ordered In1.5Ga0.5O3 (R3)
functional: rSCAN
calculated band gap: 1.70 eV

TlPbI3 (Pm-3m)
functional: GW (G₀W₀@PBE)
calculated band gap: 1.95 eV
experiment: TlPbI3 (Cmcm): band gap 2.23 eV (powder, 295 K, diffuse reflectance)

Ba2SrTi3O9 (Cmmm), at 5 GPa
functional: PW91
calculated band gap: 1.78 eV

AlGaO3 (R3c), -2% isotropic strain within the (0001) plane
functional: HSE06@PBE
calculated band gap: 5.64 eV
experiment: AlGaO3 (alloy, R-3c): band gap 6.45 eV (film, XPS energy-loss onset)

BC2N (Pmm2), uniaxial strain ∥ [010]: +3%
functional: DFT (PBE)
calculated band gap: 1.53 eV
experiment: unstrained BC2N (phase not stated): band gap 2.1 eV (indirect, high-resolution EELS)

Pt2Ni2GeSi3 (P4mm), -1% biaxial strain in the (001) plane
functional: DFT (PBE)
calculated band gap: 0.00 eV

Ga2Ag3Au3 (P-6m2)
functional: DFT (LDA)
calculated band gap: 0.00 eV

Fe2Pt3Co3 (Cmmm), at 20 GPa
functional: DFT (LDA)
calculated band gap: 0.00 eV

3R-tungsten disulfide
functional: DFT (PBEsol)
calculated band gap: 0.85 eV
experiment: optical gap 2.07 eV (3R)

cuprite cuprous oxide, uniaxial strain ∥ [111]: +2%
functional: PBE0
calculated band gap: 2.59 eV
experiment: unstrained Cu2O (cuprite, Pn-3m): band gap 2.1 eV

rock-salt CsBr (Fm-3m), -1.5% biaxial strain in the (001) plane
functional: GW (G₀W₀@LDA)
calculated band gap: 6.61 eV
experiment: unstrained CsBr (Pm-3m): band gap 7.3 eV

ordered Hf0.25Zr0.25Ti0.5N (Cmmm), +1.5% isotropic strain within the (001) plane
functional: PW91
calculated band gap: 0.00 eV

ordered Sn0.5Si0.5O2 (C2), +3% isotropic strain within the (010) plane
functional: DFT (r2SCAN)
calculated band gap: 3.75 eV

boron arsenide (BAs) (P63/mmc), +4.5% strain along [11-20], no Poisson relaxation
functional: rev-vdW-DF2
calculated band gap: 0.00 eV
experiment: unstrained BAs (cubic (zinc blende), F-43m): band gap 1.82 eV (single crystal, 300 K, UV-visible absorption)

NiSbTe4 (P2/m), +1.6% strain along [100], no Poisson relaxation
functional: PBE+D3(BJ)
calculated band gap: 0.00 eV

Fe3LaSi2 (P6/mmm), constrained to the LaRu3Si2 lattice
functional: WC
calculated band gap: 0.00 eV